DFT results

Q: What does PET-OMat-S (machine-learned potential) give for Cd12S9TeSe2 (space group P31m)?
A: The K$_{0}$ is 49 GPa.

Task: estimate the PBE+D3(BJ) result for Al$_{2}$InN$_{3}$ (aluminum indium nitride) (space group #164).
Answer: calculated band gap 2.38 eV

Task: estimate the r2SCAN+rVV10 result for the (001) surface of Fe4Co (space group I4/mmm) (14.3 Å film) (remark: doubtful: it includes the strain energy of another functional's geometry).
Answer: surface formation energy 2.97 J/m2

Task: estimate the PBE+D3(BJ) result for ordered P$_{2}$Se$_{0.5}$S$_{2.5}$ (space group #8) (remark: doubtful: the cell and its end members may not have kept one structure).
Answer: ΔH$_{mix}$ relative to P$_{2}$Se$_{3}$ (C2/m) and P$_{2}$S$_{3}$ (C2/m) 3.168 meV/atom

Q: What does r2SCAN+SOC give for the (11$\bar{2}$0) surface of Au-Pd-Sn compound AuPdSn$_{2}$ (space group #164) (6.3 Å film)?
A: The workfunction is 4.27 eV.

Q: What does r²SCAN give for the neutral point defect V$_{\mathrm{Ga}}$ in InGaZnO$_{4}$ (indium gallium zinc oxide) (space group #160) (28-atom cell)?
A: The mean radial shift ⟨Δr⟩ of the defect's first neighbours (negative if inward) is 0.173 Å and the maximum host-atom displacement is 0.441 Å.

Q: What does r²SCAN give for ordered In$_{0.75}$Ga$_{0.25}$Te (space group #121)?
A: The cell length a is 8.572 Å and the c-axis lattice parameter is 7.013 Å.

Task: estimate the PBE result for the (001) surface of alpha-cristobalite SiO2 (space group P43212) (5.3 Å film).
Answer: calculated smallest valence-to-conduction band gap at the same k-point 3.275 eV
When bulk SiO2 (P42/mnm) is measured, the optical gap is 8.75 eV (single crystal, 290 K, optical absorption threshold).

Q: What does PBEsol give for the (010) surface of CrTi$_{3}$CN$_{3}$ (space group #8) (4.5 Å film)?
A: The workfunction is 3.76 eV.

Q: What does PBE+D3(BJ) give for a 2D sheet of VSe$_{2}$ (vanadium selenide) (space group #164) (4 layers) (remark: not the ground state)?
A: The workfunction is 5.01 eV.
Experiment gives VSe2 (P-3m1) a work function of 5 eV (film, 1 layer, 300 K, synchrotron photoemission).

Task: estimate the PBE result for Cu$_{4}$Zr$_{2}$ScHfSi$_{8}$ (space group #107).
Answer: formation energy per atom -0.48 eV/atom

Task: estimate the LDA result for the (110) surface of CsCl-type AgLi (11.1 Å film).
Answer: workfunction 3.69 eV

Task: estimate the PET-OMat-S (machine-learned potential) result for the neutral point defect Cu$_{\mathrm{i}}$ in Zr$_{3}$Ge$_{3}$N$_{8}$ (space group #5) (28-atom cell, from the pure elements).
Answer: formation enthalpy 1.95 eV

Task: estimate the rev-vdW-DF2 result for the (100) surface of Hf$_{3}$Ge$_{2}$ (hafnium germanide) (space group #127) (14.2 Å film) (remark: doubtful: it includes the strain energy of another functional's geometry).
Answer: surface formation energy 2.35 J/m2

Task: estimate the PBE result for the (010) surface of Ti$_{2}$HfSi$_{3}$C$_{6}$ (space group #8) (4.8 Å film).
Answer: EA 4.13 eV

Task: estimate the PBEsol result for Al substituting for Zn in MgZnTe2 (space group R3m) (1 in 7).
Answer: cell length a 4.453 Å, c-axis lattice parameter 21.71 Å, ⟨d$_{NN}$⟩ (dopant site, 4-fold coordination) 2.743 Å and relative change in mean atomic volume 1.468 %